CrFeCoGe [I-4m2]; r2SCAN; magnetic moment per atom: 0.00 μB/atom [expt.: CrFeCoGe (F-43m): saturation moment per atom 0.7625 μB (polycrystal, 1.8 K, VSM)]
MgAlBO4 [Pnma]; HSE06; magnetic moment per atom: 0.00 μB/atom
Cl1 O1 Sc1 [No. 59]; optB86b-vdW; magnetic moment per atom: 0.00 μB/atom
Pt6 Sb1 [No. 123]; r2SCAN; magnetic moment per atom: 0.00 μB/atom
ilmenite CdTiO3 [R-3]; r2SCAN+rVV10; magnetic moment per atom: 0.00 μB/atom
SrVTcB6 [Imm2]; r2SCAN; magnetic moment per atom: 0.00 μB/atom
Hg3CrO2F6 [R-3m]; r2SCAN+U+rVV10 (remark: the magnetic order is undecided); magnetic moment per atom: 0.17 μB/atom
Fe5 Na2 O8 [No. 1]; r2SCAN; magnetic moment per atom: 0.27 μB/atom
Al4 Fe4 Zn4 Zr1 [No. 139]; r2SCAN; magnetic moment per atom: 0.67 μB/atom
Y4Cu7Be2Si7 [Pmm2]; PBE; magnetic moment per atom: 0.00 μB/atom
F12 Mo2 Pb3 [No. 174]; PBEsol; magnetic moment per atom: 0.00 μB/atom
Bi1 La3 O6 [No. 156]; r2SCAN; magnetic moment per atom: 0.00 μB/atom
Au3 K1 Si1 [No. 166]; r2SCAN; magnetic moment per atom: 0.00 μB/atom
Fe2 P3 Ti3 V1 [No. 38]; PBE; magnetic moment per atom: 0.00 μB/atom
Cr5 Eu2 O10 [No. 2]; r2SCAN+U (remark: the magnetic order is undecided); magnetic moment per atom: 0.59 μB/atom
NaGdW2O8 [I-4]; r2SCAN+U (remark: the magnetic order is undecided); magnetic moment per atom: 0.58 μB/atom
Li3 Sm1 Tl4 [No. 63]; r2SCAN (remark: 4f moments left out); magnetic moment per atom: 0.00 μB/atom
Mo9 P1 [No. 139]; PBE; magnetic moment per atom: 0.00 μB/atom
Cs2 F6 Na1 Tl1 [No. 225]; r2SCAN; magnetic moment per atom: 0.00 μB/atom
Al1 Lu1 O3 [No. 206]; HSE06; magnetic moment per atom: 0.00 μB/atom
Br1 Cl1 Zr1 [No. 164]; r2SCAN+rVV10; magnetic moment per atom: 0.00 μB/atom
B1 H1 Mg2 Ni6 [No. 225]; r2SCAN; magnetic moment per atom: 0.00 μB/atom
Cs2 Li1 Mn1 O4 [No. 36]; r2SCAN; magnetic moment per atom: 0.00 μB/atom
Hf2 Hg1 Ni2 [No. 65]; r2SCAN; magnetic moment per atom: 0.00 μB/atom